Within DFT-r2SCAN, Mg2O2SbSc (I4/mmm, #139) (external pressure of 4 GPa) is found to have an a-axis length of 3.981 angstrom, a unit-cell parameter c of 10.97 angstrom, a density of 4.726 g/cm³ and a mean nearest-neighbour distance of 2.211 angstrom.
RuCo (R-3m) was studied in DFT-PBEsol (remark: not the ground state), where its a-axis length equals 2.581 angstrom, its unit-cell parameter c equals 12.38 angstrom, its density equals 11.16 g/cm³, its mean nearest-neighbour distance equals 2.545 angstrom, its smallest first-neighbour distance of ruthenium equals 2.545 angstrom and its d_max from Ru to its first coordination shell equals 2.581 angstrom.
Within DFT-PBE, HgN2Ti2 (P4mm, #99) is found to have an a-axis length of 3.905 angstrom, a unit-cell parameter c of 5.653 angstrom, a density of 6.247 g/cm³ and a mean nearest-neighbour distance of 2.108 angstrom.
Pt3Se8Zr (C2/m, #12) was studied in PBE+D3(BJ), where its a-axis length equals 22.27 angstrom, its b-axis lattice constant equals 3.753 angstrom, its unit-cell parameter c equals 6.368 angstrom, its density equals 8.481 g/cm³, its mean nearest-neighbour distance equals 2.550 angstrom and its angle between the a and c axes of the conventional cell equals 105.7 °.
Within PBE+D3(BJ), Bi2SSeTe (R3m) (R3m order with 100% unlike pairs) is found to have an a-axis length of 4.171 angstrom, a unit-cell parameter c of 28.64 angstrom, a density of 7.578 g/cm³ and a mean nearest-neighbour distance of 2.947 angstrom.
Within DFT-r2SCAN, AsIn3P2 (Pmm2, #25) ((001) biaxial strain, ε = -1%) is found to have an a-axis length of 4.183 angstrom, a b-axis lattice constant of 12.55 angstrom, a unit-cell parameter c of 6.029 angstrom, a density of 5.051 g/cm³, a mean nearest-neighbour distance of 2.565 angstrom and a smallest first-neighbour distance of arsenic of 2.615 angstrom.
Fe3Pt (Pm-3m, #221) was studied in DFT (LDA) (remark: doubtful), where its a-axis length equals 3.528 angstrom, its density equals 13.72 g/cm³ and its mean nearest-neighbour distance equals 2.494 angstrom. As measured, it has a = 3.72 Å.
PtNi4 (R-3m) (-2% biaxial strain in the (0001) plane) was studied in DFT-PBE, where its a-axis length equals 2.561 angstrom, its unit-cell parameter c equals 31.27 angstrom, its density equals 12.05 g/cm³, its mean nearest-neighbour distance equals 2.489 angstrom, its smallest first-neighbour distance of platinum equals 2.561 angstrom and its d_max from Pt to its first coordination shell equals 2.681 angstrom.
Na5NiSO2 (P4/mmm) was studied in DFT-PBEsol, where its a-axis length equals 4.555 angstrom, its unit-cell parameter c equals 7.993 angstrom, its density equals 2.380 g/cm³, its mean nearest-neighbour distance equals 2.187 angstrom, its smallest first-neighbour distance of sulfur equals 3.016 angstrom and its d_max from S to its first coordination shell equals 3.221 angstrom. When it is measured, a = 4.582, c = 8.141 Å (diffraction).
Within DFT-PBEsol, zircon-type scandium phosphate ((001) biaxial strain, ε = -1%) is found to have an a-axis length of 6.519 angstrom, a unit-cell parameter c of 5.824 angstrom, a density of 3.755 g/cm³, a mean nearest-neighbour distance of 1.640 angstrom, a smallest first-neighbour distance of phosphorus of 1.543 angstrom and a d_max from P to its first coordination shell of 1.543 angstrom. In the lab, unstrained ScPO4 (I41/amd) shows a = 6.574, c = 5.791 Å (diffraction). In the lab, unstrained ScPO4 (tetragonal, I41/amd) shows a density of 3.7 g/cm³.
Ba2O6SnTi (Pmm2, #25) ((010) biaxial strain, ε = +1%) was studied in DFT-PBEsol, where its a-axis length equals 4.095 angstrom, its b-axis lattice constant equals 8.017 angstrom, its unit-cell parameter c equals 4.144 angstrom, its density equals 6.558 g/cm³, its mean nearest-neighbour distance equals 2.139 angstrom and its smallest first-neighbour distance of tin equals 2.047 angstrom.
Within DFT-PBE, NaMgAs (P4/nmm) is found to have an a-axis length of 4.419 angstrom, a unit-cell parameter c of 7.175 angstrom, a density of 2.896 g/cm³, a mean nearest-neighbour distance of 2.799 angstrom, a smallest first-neighbour distance of sodium of 2.990 angstrom and a d_max from Na to its first coordination shell of 3.669 angstrom. When NaMgAs (P4/nmm) is measured, a = 4.422 Å.
Within DFT-PBEsol, ordered In0.75Ga0.25P0.5As0.5 (Amm2, #38) (external pressure of 1 GPa) is found to have an a-axis length of 4.140 angstrom, a b-axis lattice constant of 8.254 angstrom, a unit-cell parameter c of 11.70 angstrom, a density of 5.199 g/cm³, a mean nearest-neighbour distance of 2.482 angstrom and a smallest first-neighbour distance of phosphorus of 2.392 angstrom.
Within DFT-PBEsol, aluminum fluoride (AlF3) (Pm-3m, #221) is found to have an a-axis length of 3.627 angstrom, a density of 2.924 g/cm³, a mean nearest-neighbour distance of 1.813 angstrom, a smallest first-neighbour distance of fluorine of 1.813 angstrom and a d_max from F to its first coordination shell of 1.813 angstrom. Measurements on AlF3 (trigonal, R-3c) find a density of 3.1 g/cm³.
Within DFT-PBEsol, CdPbSe3Sn (I4mm, #107) (external pressure of 8 GPa) is found to have an a-axis length of 4.047 angstrom, a unit-cell parameter c of 16.97 angstrom, a density of 8.065 g/cm³, a mean nearest-neighbour distance of 2.747 angstrom, a smallest first-neighbour distance of cadmium of 2.703 angstrom and a d_max from Cd to its first coordination shell of 2.863 angstrom.
Al8Cu2NiTi (P422, #89) ((110) biaxial strain, ε = +2.4%) was studied in DFT-PBEsol, where its a-axis length equals 6.055 angstrom, its unit-cell parameter c equals 5.063 angstrom, its density equals 4.026 g/cm³, its mean nearest-neighbour distance equals 2.532 angstrom, its smallest first-neighbour distance of copper equals 2.496 angstrom and its d_max from Cu to its first coordination shell equals 2.631 angstrom.
Co12NbTi3 (Cmmm, #65) (external pressure of 2.5 GPa) was studied in DFT-PBEsol, where its a-axis length equals 7.047 angstrom, its b-axis lattice constant equals 9.978 angstrom, its unit-cell parameter c equals 4.987 angstrom, its density equals 8.938 g/cm³, its mean nearest-neighbour distance equals 2.475 angstrom and its smallest first-neighbour distance of cobalt equals 2.473 angstrom.
Within PBE+D3(BJ), MoS4Sn (P-6m2, #187) (+4.5% [0001] uniaxial strain) is found to have an a-axis length of 3.363 angstrom, a unit-cell parameter c of 12.41 angstrom, a density of 4.682 g/cm³, a mean nearest-neighbour distance of 2.502 angstrom, a smallest first-neighbour distance of molybdenum of 2.457 angstrom and a d_max from Mo to its first coordination shell of 2.457 angstrom.
NbO6Sr2Ti (P4/mmm, #123) was studied in DFT-r2SCAN, where its a-axis length equals 5.616 angstrom, its unit-cell parameter c equals 3.985 angstrom, its density equals 5.445 g/cm³, its mean nearest-neighbour distance equals 2.148 angstrom, its smallest first-neighbour distance of oxygen equals 1.977 angstrom and its d_max from O to its first coordination shell equals 1.994 angstrom.
Within DFT-PBE, Ge3SSeTe (P3m1, #156) ((11-20) biaxial strain, ε = -2.25%) is found to have an a-axis length of 3.953 angstrom, a unit-cell parameter c of 10.19 angstrom, a density of 5.411 g/cm³, a mean nearest-neighbour distance of 2.661 angstrom, a smallest first-neighbour distance of selenium of 2.653 angstrom and an out-of-plane strain ε_⊥ for the (11-20) orientation of 1.064 %.
WVS4 (P-6m2) was studied in PBE+D3(BJ), where its a-axis length equals 3.146 angstrom, its unit-cell parameter c equals 11.84 angstrom, its density equals 5.937 g/cm³ and its mean nearest-neighbour distance equals 2.373 angstrom.
Within DFT-PBE, CoCuLa2Sb4 (P-4m2, #115) is found to have an a-axis length of 4.445 angstrom, a unit-cell parameter c of 10.09 angstrom, a density of 7.389 g/cm³ and a mean nearest-neighbour distance of 2.918 angstrom.
wurtzite InN (P63mc) (at 4.5 GPa) was studied in DFT-PBEsol, where its a-axis length equals 3.502 angstrom, its unit-cell parameter c equals 5.652 angstrom, its density equals 7.128 g/cm³, its mean nearest-neighbour distance equals 2.134 angstrom, its smallest first-neighbour distance of nitrogen equals 2.134 angstrom and its d_max from N to its first coordination shell equals 2.143 angstrom. When InN (P63mc) at ambient pressure is measured, the density is 6.81 g/cm³ (298 K). When InN (wurtzite, P63mc) at ambient pressure is measured, a = 3.545, c = 5.703 Å (298 K).
CN3Ta2W2 (Imm2, #44) (+1.2% [100] uniaxial strain) was studied in DFT-r2SCAN, where its a-axis length equals 2.968 angstrom, its b-axis lattice constant equals 11.42 angstrom, its unit-cell parameter c equals 5.042 angstrom, its density equals 15.23 g/cm³, its mean nearest-neighbour distance equals 2.195 angstrom and its smallest first-neighbour distance of carbon equals 2.180 angstrom.